Simulation summary

1. SiC (carborundum) (P4$_{2}$/mnm, #136), under biaxial strain of -0.8% in the (001) plane: r2SCAN volume per atom 10.6 Å³/atom; vs observed: unstrained SiC (R3m): volume = 10.33 Å³/atom (diffraction)
2. Ba$_{3}$Sc$_{2}$ZrO$_{9}$ (P$\bar{3}$m1, #164): r2SCAN volume per atom 14.7 Å³/atom